Crystal, Symmetry, System, Functional, Remark, Result, lab value
half-Heusler TbNiSb, #216, -, PBEsol, -, density 9.120 g/cm³; mean distance to the nearest neighbour 2.718 Å; lattice constant a 6.276 Å; mean distance from the Tb site to its 4 nearest neighbours 2.718 Å, a = 6.304 Å (powder)
Mg2SnGeO6, R3, -, PBEsol, -, formation energy -2.2 eV per atom, -
CrTa, #65, -, PBE, -, volume 15 Å³ per atom, -
SiSn, P3m1, -, GFN1-xTB (tight binding), -, volume 27 Å³ per atom, -
TaSe2, -, "sheet, +3% uniaxial strain along a shortest lattice vector, other dimensions held", WC, -, density of states within about 0.2 eV of the Fermi level 0.791 states/eV per atom, -
FePtGe₂, #4, -2.4% biaxial strain in the (001) plane, PBE, -, computed band gap 0.0 eV, -
WMoS4, -, "sheet, +2% uniaxial strain in its plane, at right angles to a shortest lattice vector", PBE, -, electron affinity 4.3 eV, -
In₂SeS, -, ultrathin sheet, PBE, doubtful, electron affinity 4.7 eV, -
ZrTiN₂, #187, +0.75% biaxial strain in the (0001) plane, PBEsol, -, lattice constant a 3.071 Å; lattice constant c 5.239 Å; density 6.486 g/cm³; mean distance to the nearest neighbour 2.185 Å; shortest distance from N to its first shell of neighbours 2.166 Å; longest distance from N to its first shell of neighbours 2.244 Å, -
Te, C2/m, at 1 GPa, PET-OMat-S (machine-learned potential), -, volume 33 Å³ per atom, Te (P3121) at ambient pressure: volume = 33.94 Å³/atom (diffraction)
TaRuC₂, #187, at 3 GPa, RPBE, -, computed band gap 0.0 eV, -
BaAlBO₃F₂, #190, "+1.5% uniaxial strain along [0001], other dimensions held", r²SCAN, -, mean distance to the nearest neighbour 1.732 Å; shortest distance from O to its first shell of neighbours 1.374 Å; longest distance from O to its first shell of neighbours 1.374 Å, -
TaTiIr2, P4/mmm, -, optB88-vdW, -, density of states within about 0.2 eV of the Fermi level 0.628 states/eV per atom, -
Cd₃ZnTe₂Se₂, #38, -2.4% uniaxial strain along [001], GLLB-SC, -, computed smallest direct gap 1.143 eV, -
PdP₂, #15, +0.5% biaxial strain in the (001) plane, PET-OMat-S (machine-learned potential), -, "energy relative to the unstrained cell 0.500 meV/atom; mean in-plane stress, positive in tension 0.936 GPa", -
In₅BN₆, #156, -, rev-vdW-DF2, -, computed band gap 0.0 eV, -
CaMnIrP₂, #119, -, SevenNet-0 (machine-learned potential), -, elastic constant C44 44.96 GPa, -
NiNaF₃, #221, -, HSE06, doubtful, computed band gap 0.0 eV, -
LaZn2, Imma, -, PBEsol, -, volume 21 Å³ per atom, volume = 23.00 Å³/atom (diffraction)
Cu₃SbS₄, #217, -, MACE-MPA-0 (machine-learned potential), -, volume 18 Å³ per atom, Cu3SbS4 (I-42m): volume = 19.49 Å³/atom (diffraction)
hexagonal close-packed Re, -, +1.5% biaxial strain in the (0001) plane, r²SCAN, -, volume 15 Å³ per atom, unstrained Re (P63/mmc): volume = 14.71 Å³/atom (diffraction)
HfSiO4, Cmmm, -1% biaxial strain in the (001) plane, PBE, without LO-TO splitting, highest zone-center phonon 852 cm⁻¹, "unstrained HfSiO4 (I41/amd): highest zone-centre phonon = 1022 cm⁻¹ (powder, Raman spectroscopy)"
MnBr₂, #12, at 1 GPa, rev-vdW-DF2, -, lattice constant a 6.565 Å; lattice constant b 3.790 Å; lattice constant c 6.058 Å; density 4.731 g/cm³; mean distance to the nearest neighbour 2.659 Å; shortest distance from Br to its first shell of neighbours 2.659 Å, "MnBr2 (CdI2 type, P-3m1) at ambient pressure: density = 4.385 g/cm³ (298 K, pycnometry in toluene)"
Mg₂CdZn₂Te₅, #44, -, r²SCAN, -, lattice constant a 4.468 Å; lattice constant b 4.473 Å; lattice constant c 31.92 Å; density 4.840 g/cm³; mean distance to the nearest neighbour 2.732 Å; shortest distance from Te to its first shell of neighbours 2.671 Å, -